Calculated properties

compound	space group	system	functional	remark	result	observed
InGa3N3Sb	P3m1	-	rVV10	-	electronic density of states near the Fermi level (within about 0.2 eV) 0.138 states/eV per atom	-
cubic Sr$_2$Si	-	-	PBE	-	volume 37.1 Å³ per atom	Sr2Si (Pnma): volume 33.35 Å³/atom (diffraction)
Ta$_3$VO$_{10}$	Amm2, #38	+0.75% (100) biaxial strain	PBE	-	cell length a 7.072 Å; lattice parameter b 7.160 Å; unit cell dimension c 9.417 Å; crystallographic density D$_x$ 5.249 g cm⁻³; avg. NN distance r$_{NN}$ 1.834 Å; minimum first-shell distance around V 1.736 Å	-
InScAsCl	R3m, #160	at 8 gigapascals	LDA	-	conduction-band effective mass 1.34 m0	-
VSnSe4	P2/m	-	r²SCAN+rVV10	doubtful: it includes the strain energy of another functional's geometry	formation energy per atom -0.55 eV per atom	-
In2AsP	P-4m2	-	vdW-DF	-	volume 24.6 Å³ per atom	-
alpha-cristobalite-like CO2	P41212	-	HSE06@PBE	-	computed minimum direct band gap 9.193 eV	-
Pb$_3$Ge$_3$WO$_{12}$	R3, #146	-	PBEsol	-	volume 17.1 Å³ per atom	-
Mg$_2$Cd$_2$P$_2$BrCl	C2	-	HSE06@PBE	-	computed E$_g$ 2.39 eV	-
ordered In$_{0.5}$Ga$_{0.5}$S	-	ultrathin sheet	PBEsol+SOC	doubtful	E$_{vac}$ − E$_{CBM}$ 4.53 eV	-
NbO2	C2/m	-4.5% uniaxial strain along [001]	PBEsol	doubtful: the average over energy may be far from the value at the Fermi level itself, and can even change the other way	electronic density of states near the Fermi level (within about 0.4 eV) 0.311 states/eV per atom	-
rhombohedral GeTe	-	-	PBEsol	-	computed E$_g$ 0.37 eV	optical gap 0.5 eV
InGa$_3$NAs$_3$	Pmm2, #25	-	PBE	-	formation energy per atom -0.20 eV per atom	-
ordered Sr$_{0.5}$Ca$_{0.5}$ZrO$_3$	Imm2, #44	-	r2SCAN	-	cell length a 5.801 Å; lattice parameter b 8.101 Å; unit cell dimension c 5.768 Å; crystallographic density D$_x$ 4.976 g cm⁻³; avg. NN distance r$_{NN}$ 2.156 Å	-
Ni4Si3Ge	Pm	+3% uniaxial strain along [100], other dimensions held	PET-MAD-S 1.6 (machine-learned potential)	-	E$_{strain}$ 7.835 meV/atom; tension-positive uniaxial stress 6.630 GPa	-
ThAu	Cmcm, #63	-	PBEsol	-	electronic density of states near the Fermi level (within about 0.2 eV) 1.039 states/eV per atom; average Fermi velocity 3.310 10⁵ m/s; G$_{VRH}$ 25.47 GPa; E$_{Hill}$ 70.54 GPa; Poisson's ratio (Voigt–Reuss–Hill average) 0.385; longitudinal sound velocity v$_l$ (polycrystalline) 3.098 km/s	-
RuCuAl4	P4/mmm	-1% biaxial strain in the (001) plane	PBEsol	-	electronic density of states near the Fermi level (within about 0.2 eV) 0.343 states/eV per atom; E$_{strain}$ 2.265 meV/atom; average in-plane stress (tensile positive) -2.219 GPa	-
InGaAlP3	P3m1	+2% biaxial strain in the (0001) plane	GW (G0W0 from PBE)	-	computed E$_g$ 1.74 eV	-
Ge5Si11	Pm	+1% biaxial strain in the (001) plane	GLLB-SC	-	harmonic mean of the directional hole effective masses 0.198 m0	-
GeSb2SeTe3	R3m	-	vdW-DF	doubtful: the gap is so narrow that the bands may be inverted	conduction-band effective mass 0.74 m0	-
B$_3$Al$_2$Sb$_5$	C2, #5	-	PBE	-	harmonic mean of the directional hole effective masses 0.177 m0	-
rhombohedral Sb	-	-1.2% (0001) biaxial strain	LDA	-	E$_{strain}$ 2.633 meV/atom; average in-plane stress (tensile positive) -1.074 GPa	-
cubic SrTiO$_3$	-	at 2 gigapascals	revPBE	-	conduction-band effective mass 0.60 m0	SrTiO3 (Pm-3m): electron mass 1.8 mₑ (roughly, a density-of-states mass, at light doping, below 9 K, from the electronic specific heat, on Nb-doped single crystals)
4H-Ge	-	-	PBE	without LO-TO splitting	top zone-centre optical mode 276 cm^-1	Ge (diamond, Fd-3m): highest zone-centre phonon 300.7 cm⁻¹ (single crystal, 298 K, Raman scattering)